Simulation summary

* Cl1 F3 Ge1 (space group Cmc2₁), at 3 GPa: r2SCAN+D3(BJ) effective mass of electrons 0.60 m₀
* Ca2 O4 Ti1 (space group I4/mmm): HSE06 (remark: doubtful) effective mass of electrons 0.59 m₀
* CrSn2TaO8 (space group Immm): r2SCAN effective mass of electrons 0.82 m₀
* LuZrSbO6 (space group P312): vdW-DF-C09 effective mass of electrons 0.42 m₀
* Be3N2 (space group P63/mmc), +3% biaxial strain in the (0001) plane: optB88-vdW effective mass of electrons 0.36 m₀
* Au1 Br4 Cl2 Cs2 Cu1 (space group I4/mmm), -1% uniaxial strain along [100]: r2SCAN (remark: doubtful) effective mass of electrons 0.28 m₀
* Sr3Al2O6 (space group I4/mmm), +2.4% biaxial strain in the (100) plane, other dimensions held: PBEsol+D3(BJ) effective mass of electrons 0.49 m₀
* N1 O2 (space group P-1), at 3 GPa: HSE06+D3 effective mass of electrons 2.13 m₀
* BaGa2B2O7 (space group R32): TM effective mass of electrons 0.56 m₀
* Hg1 S4 Te2 Zn5 (space group R3): r2SCAN effective mass of electrons 0.16 m₀
* O2 Si1 (space group P6₃22): r2SCAN effective mass of electrons 0.57 m₀; vs measured: O2 Si1 (amorphous): electron mass 0.5 m_e (film, tunnelling effective mass, thermally grown thin oxide, Fowler-Nordheim tunnelling)
* GaBN2 (space group Aem2), at 4 GPa: rev-vdW-DF2 (remark: doubtful) effective mass of electrons 0.80 m₀
* α-quartz GeO2 (space group P3121), -2% uniaxial strain along [0001]: r2SCAN effective mass of electrons 0.41 m₀
* GeFBr (space group C2/m): TASK (remark: doubtful) effective mass of electrons 0.70 m₀
* Ca1 I4 K2 (space group C2/m), on the lattice of CaTl2I4: HSEsol (remark: doubtful) effective mass of electrons 0.63 m₀
* Bi1 H2 Lu1 O2 S2 (space group Pm), on the lattice of YLuH2O2S2: HSE06 effective mass of electrons 0.42 m₀
* Ag2 Hg1 S4 Si1 (space group Pmn2₁): MGGAC effective mass of electrons 0.25 m₀
* moissanite-6H (SiC), +5.4% shear strain between [11-20] and [1-100]: GLLB-SC effective mass of electrons 0.48 m₀; vs measured: unstrained SiC (6H, P63mc): electron mass 0.69 m_e
* ordered Cd₀.₈Zn₀.₂S (space group R3m), +2.4% biaxial strain in the (0001) plane: r2SCAN effective mass of electrons 0.16 m₀
* ordered Ge₀.₇₅Si₀.₂₅C (space group P-6m2), +2% uniaxial strain along [11-20]: HLE16 effective mass of electrons 0.54 m₀
* ordered Cd₀.₇₅Zn₀.₂₅Te (space group P-43m): MS-PBEl effective mass of electrons 0.08 m₀
* Au1 Na3 Te2 (space group I4₁32), +3.6% uniaxial strain along [111], other dimensions held: r2SCAN effective mass of electrons 0.27 m₀
* Ga5 La3 O14 Sn1 (space group P321), -3% biaxial strain in the (0001) plane: r2SCAN effective mass of electrons 0.42 m₀
* h-BN (space group P6₃/mmc), -2.4% uniaxial strain along [1-100]: GFN1-xTB (tight binding) effective mass of electrons 0.71 m₀
* Ga2 O3 (space group Pnma), +1.5% uniaxial strain along [100]: r2SCAN+D3(BJ) effective mass of electrons 0.26 m₀; vs measured: unstrained Ga2 O3 (beta, monoclinic, C2/m): electron mass 0.28 m_e
* Cd1 In4 P4 S1 (space group R3m): PBEsol effective mass of electrons 0.05 m₀
* Ge1 I4 (space group I-42m), at 6 GPa: TASK effective mass of electrons 0.40 m₀
* Sc2VPO8 (space group Amm2): PBEsol effective mass of electrons 1.78 m₀
* ordered LiTaSe₀.₅Te₁.₅ (space group P3m1), at 4 GPa: HSE06 effective mass of electrons 0.39 m₀
* ordered Cs₂Mg₀.₅Cd₀.₅Sn (space group Cm): PBEsol+D3(BJ) effective mass of electrons 0.47 m₀
* R-Nb₂O₅, +1% biaxial strain in the (010) plane: LAK effective mass of electrons 0.73 m₀; vs measured: unstrained Nb2O5 (phase not stated): electron mass 3 m_e (density-of-states)
* Br1 F3 Pd1 Tl2 (space group Amm2): vdW-DF-cx effective mass of electrons 0.91 m₀